crystal, space group, case, functional, result, observed
Sn5S8Se2, P-3m1, "neutral S-on-Se antisite, 45-atom cell", rVV10, calculated widest gap near the Fermi level 0.657 eV; calculated gap between filled and empty levels 0.657 eV, "undoped SnS1.6Se0.4 (alloy, P-3m1): optical gap 1.9 eV (300 K, piezoreflectance)"
hexagonal lanthanum bromide, #176, "Se replacing Br, 1 in every 18 substituted", HSE06, calculated widest gap near the Fermi level 2.346 eV; calculated gap between filled and empty levels 1.651 eV; net spin moment of the cell 1 μB; largest spin moment on one atom 0.641 μB, undoped LaBr3 (P63/m): band gap 5.9 eV